Calculated properties

ZrMnAuIn (P4mm)
functional: PET-OMat-S (machine-learned potential)
ΔH$_f$: -0.20 eV per atom

Hf$_6$AlSiC$_4$ (P-6m2)
functional: MACE-MPA-0 (machine-learned potential)
remark: without LO-TO splitting
highest phonon wavenumber at q = 0 (without LO–TO splitting): 589 cm^-1

La2O2Se (P-3m1)
functional: DFT-PBEsol
lowest q = 0 optical phonon frequency ν$_{opt}$ (minus sign if imaginary): 104.6 cm^-1
mean clamped-ion dielectric constant: 5.740
polarization-averaged long-wavelength refractive index: 2.396
linear birefringence (e-ray index minus o-ray index): 0.020

rhombohedral double perovskite Ba$_2$BiTaO$_6$, +2% biaxial strain in the (0001) plane
functional: DFT-PBE
energy difference ΔE with respect to the unstrained lattice: 8.405 meV/atom
direction-averaged in-plane stress σ$_{ip}$ (positive for tension): 4.228 GPa

monoclinic BaBiO$_3$ (C2/m), +1.12% shear strain between [100] and [010]
functional: DFT-r2SCAN
mean NN distance: 2.262 angstrom
minimum distance from Ba to its nearest neighbors: 2.697 angstrom
d$_{max}$ from Ba to its first coordination shell: 2.890 angstrom

TaNbN$_2$ (Pmm2), at 1.5 GPa
functional: DFT-PBEsol
lattice parameter a: 2.860 angstrom
cell parameter along the b axis: 2.925 angstrom
unit cell dimension c: 5.064 angstrom
theoretical density: 11.83 g/cm³
mean NN distance: 2.204 angstrom
minimum distance from N to its nearest neighbors: 2.196 angstrom

GaSe, 2D sheet
functional: CHGNet 0.3.0+D3(BJ) (machine-learned potential)
remark: without LO-TO splitting
highest phonon wavenumber at q = 0 (without LO–TO splitting): 209 cm^-1

hexagonal-diamond Ge (P63/mmc), -0.5% uniaxial strain along [11-20]
functional: Tersoff (force field)
energy difference ΔE with respect to the unstrained lattice: 0.253 meV/atom
tension-positive uniaxial stress: -0.717 GPa

FeCoSi4 (R-3m), -2.4% uniaxial strain along [1-100]
functional: DFT-PBEsol
volume: 12.6 Å³ per atom

Fe$_2$Co$_2$Pd (R3m)
functional: DFT-r2SCAN
volume: 12.4 Å³ per atom

β-Ge$_3$N$_4$, +2% uniaxial strain along [0001]
functional: PET-MAD-S 1.6 (machine-learned potential)
energy difference ΔE with respect to the unstrained lattice: 5.141 meV/atom
tension-positive uniaxial stress: 6.865 GPa

GeSb$_2$Te$_4$, 2D sheet
functional: PW91
lowest q = 0 optical phonon frequency ν$_{opt}$ (minus sign if imaginary): -41.91 cm^-1

SnSi$_7$ (Amm2), +2% biaxial strain in the (001) plane, other dimensions held
functional: PBEsol0
computed E$_{gap}$: 1.51 eV

TaVCN (P31m), +1.5% uniaxial strain along [11-20]
functional: DFT-PBEsol
volume: 10.0 Å³ per atom

LiCa2Mg (Fm-3m), -0.5% biaxial strain in the (001) plane
functional: PET-OMAD-S (machine-learned potential)
energy difference ΔE with respect to the unstrained lattice: 0.124 meV/atom
direction-averaged in-plane stress σ$_{ip}$ (positive for tension): -0.129 GPa

WTe$_2$, 2D sheet, +1.6% biaxial strain in its plane
functional: DFT-PBE
remark: without LO-TO splitting
highest phonon wavenumber at q = 0 (without LO–TO splitting): 237 cm^-1

rutile GeO$_2$ (P4$_2$/mnm), at 6 GPa
functional: DFT-PBEsol
remark: without LO-TO splitting
highest phonon wavenumber at q = 0 (without LO–TO splitting): 849 cm^-1
lab value: GeO2 (rutile-type, P42/mnm) at ambient pressure: highest zone-centre phonon = 873 cm⁻¹ (300 K, micro-Raman spectroscopy)

LiCu2F5 (Cmcm), +1.2% uniaxial strain along [001]
functional: DFT-PBEsol
magnetic moment: 0.25 μB/atom

Ge$_2$SbGaTe$_5$ (P3m1), at 4 GPa
functional: rSCAN
computed E$_{gap}$: 0.00 eV

SnGeSi$_5$C$_5$ (Cm), -1% biaxial strain in the (001) plane
functional: vdW-DF-cx
average DOS within approximately ±0.4 eV of the Fermi level: 0.144 states/eV per atom

PdNi$_5$Al$_6$ (C2/m), +1.5% biaxial strain in the (010) plane
functional: DFT (LDA)
computed E$_{gap}$: 0.00 eV

Sn$_4$S$_7$Se (Cm)
functional: DFT (LDA)
remark: doubtful
electron band mass: 0.31 mₑ

InGaN2 (P3m1), +1.5% biaxial strain in the (10-10) plane, other dimensions held
functional: GFN1-xTB (tight binding)
remark: without LO-TO splitting
highest phonon wavenumber at q = 0 (without LO–TO splitting): 443 cm^-1

Cr$_3$Sn$_2$O$_9$ (Cc)
functional: PBE+U
computed gap between occupied and unoccupied bands at the sampled k-points (may overestimate the band gap, reported as 0 below 0.1 eV): 1.04 eV